DFT results

When BaTiO3 (Pm-3m) is measured, the band gap is 3.41 eV (thermal gap from high-temperature equilibrium conductivity (above 600 C), conductivity minimum vs PO2). Calculations on cubic BaTiO₃ [#221] with HSE06 yield a theoretical energy gap of 3.22 eV.
With HSE06, we obtain for the (11-20) surface of YInTeSe [R3m] (8.4 Å film) a theoretical energy gap of 1.31 eV.
Calculations on a (001)-oriented tetragonal LiAlO₂ surface [#92] (4.7 Å thick layer) with HSE06@PBE yield a theoretical energy gap of 5.12 eV.
With HSE06@PBE, we obtain for a (112̄0)-oriented rhombohedral Al₂AsSb surface [#160] (4.2 Å thick layer) a theoretical energy gap of 2.34 eV.
With LDA, we obtain for the (11-20) surface of ScInN2 [R-3m] (14.8 Å film) a theoretical energy gap of 0.56 eV.
In the lab, Al0.5In0.5P (alloy, F-43m) shows a smallest direct gap of 2.69 eV (film, 5 K). Calculations on a (010)-oriented orthorhombic InAlP₂ surface [#26] (13.8 Å thick layer) with HSE06@PBE (remark: doubtful: the step to a band edge, which was taken from another method's bands, may not hold here) yield a theoretical energy gap of 2.13 eV.
With PBEsol, we obtain for a sheet of Ti2VSnS4Se4 a theoretical energy gap of 0.00 eV.
As measured, GaS (2H hexagonal, P63/mmc) has a band gap of 2.7 eV (few layers, 5 layers, spectroscopic imaging ellipsometry). Calculations on a sheet of beta-GaS [P63/mmc] (1 layer) with PBE+D4 yield a theoretical energy gap of 2.57 eV.
Calculations on a (010)-oriented monoclinic YSc₂AlN₄ surface [#8] (7.9 Å thick layer) with HSE06 yield a theoretical energy gap of 1.32 eV.
Calculations on a (112̄0)-oriented trigonal GaAlSb₂ surface [#156] (4.4 Å thick layer) with PBE yield a theoretical energy gap of 1.43 eV.
Calculations on trigonal Zn₄Hg₄S₄Te₃Se [#156] with HSE06 yield a theoretical energy gap of 0.66 eV.
Calculations on a sheet of WSeTe with HSE06 yield a theoretical energy gap of 1.97 eV.